First-principles data

SOGGA run on La2YIn3Se4S2 (P-1) (remark: doubtful: it includes the strain energy of another functional's geometry) finished: enthalpy of formation = -1.27 eV/atom
DFT-r2SCAN run on CdGeO3 perovskite (Pnma), Bi substituting for Ge, 1 in 8 finished: a = 5.373 Å, unit-cell edge length b = 7.582 Å, lattice parameter c = 5.296 Å, ⟨d⟩ from the doped site to its 6 NNs = 2.161 Å, ΔV_atom/V_atom = 5.045 %
r²SCAN+D3(BJ) run on TaMo3S7Se (P3m1), chlorine replacing selenium, 1 out of 4 finished: substitutional energy = 0.44 eV
GAM run on Y3Cu4Si2 (C2/m), neutral yttrium vacancy (site 2 of 2), supercell of 27 atoms finished: DOS near EF (about ±0.4 eV) = 0.553 states/eV per atom
HSE12 run on CaRuP (P4/nmm), (101) surface, 10.4 Å film finished: DOS near EF (about ±0.2 eV) = 0.498 states/eV per atom
DFT-r2SCAN run on Mn4CuAl5(110) (P4/mmm), film thickness 3.9 Å finished: net magnetization = 1.49 Bohr magnetons per atom
DFT-r2SCAN run on NbW2Mo5 (I4/mmm), neutral molybdenum vacancy (next to 8 Mo), supercell of 32 atoms finished: DOS near EF (about ±0.4 eV) = 0.574 states/eV per atom
HSE12 run on LaYMg4Cd2 (P4/mmm) finished: DOS near EF (about ±0.4 eV) = 0.351 states/eV per atom, Hill shear modulus = 28.24 GPa, VRH-averaged elastic modulus E = 69.96 GPa, C11 = 89.61 GPa, C12 = 14.27 GPa, C13 = 32.09 GPa
DFT-PBEsol run on KCuS (P6_3/mmc), neutral potassium vacancy, 24-atom cell, chemical potentials of the pure elements finished: energy of formation = 1.54 eV
DFT-PBEsol run on AgCu6(110) (Immm), film thickness 8.4 Å finished: DOS near EF (about ±0.2 eV) = 0.324 states/eV per atom
r²SCAN+SOC run on scheelite-type LaAsO4, phosphorus replacing arsenic, 1 out of 10 (remark: doubtful: it includes the strain energy of another functional's geometry) finished: substitutional energy = -3.71 eV
TM run on SiGe (P4122), P substituting for Si, 1 in 32 (remark: doubtful: it includes the strain energy of another functional's geometry) finished: substitutional energy = 0.33 eV
vdW-DF3-opt1 run on MnP-type PtSi, rhodium replacing platinum, Rh doping level: 25% finished: DOS near EF (about ±0.4 eV) = 0.234 states/eV per atom
DFT-PBEsol run on Zn2TaN3 (Cmc21), (100) surface, 9.7 Å film finished: theoretical bandgap energy = 2.15 eV; vs expt.: Zn2TaN3 (alloy, P63mc): band gap = 2.4 eV (film, UV-Vis absorption)
HISS run on CsK2Br3(010) (Immm), film thickness 3.4 Å finished: theoretical Eg (direct) = 5.702 eV
DFT-r2SCAN run on Sc5GeS4, slab cut parallel to the (110) plane, t_film ≈ 12 Å, surface ∥ parent {210}_cubic, outermost Sc → Y finished: DOS near EF (about ±0.2 eV) = 0.461 states/eV per atom
DFT-HSE06 run on CsBrF2 (P6_3/mmc) finished: a = 4.902 Å, lattice parameter c = 12.38 Å, crystallographic density Dx = 3.233 g/cc, mean nearest-neighbour (NN) spacing = 2.232 Å, average F nearest-neighbor distance = 1.959 Å
DFT-PBEsol run on KLaTi2O6 (C2/m), nitrogen replacing oxygen (4-fold site), 1 out of 18 finished: theoretical largest energy gap near the Fermi level = 2.377 eV, theoretical occupied-unoccupied gap = 0.532 eV
SevenNet-l3i5 (machine-learned potential) run on CrAuSe4 (P2/m), molybdenum replacing chromium, 1 out of 4 finished: substitutional energy = 0.40 eV
HSE03 run on chalcopyrite InGaSb2(110), film thickness 6.7 Å finished: theoretical bandgap energy = 0.53 eV; vs expt.: bulk Ga0.5In0.5Sb (alloy, F-43m): band gap = 0.43 eV
r²SCAN+D3(BJ) run on 1T-VS2 (P-3m1), Ta substituting for V, 1 in 9 finished: a = 3.285 Å, lattice parameter c = 5.708 Å, ⟨d⟩ from the doped site to its 6 NNs = 2.419 Å, ΔV_atom/V_atom = 2.537 %
DFT-HSE06 run on HfTi3As2P2 (P3m1), (11-20) surface, 8.9 Å film (remark: doubtful: it includes the strain energy of another functional's geometry) finished: specific surface energy = 1.75 J m⁻²
GFN1-xTB (tight binding) run on InAl3P4 (Pmm2) finished: Debye characteristic temperature from elastic data = 392.4 K
BLYP run on SrY3In2(110) (Pmc2_1), film thickness 9.3 Å finished: DOS near EF (about ±0.2 eV) = 1.035 states/eV per atom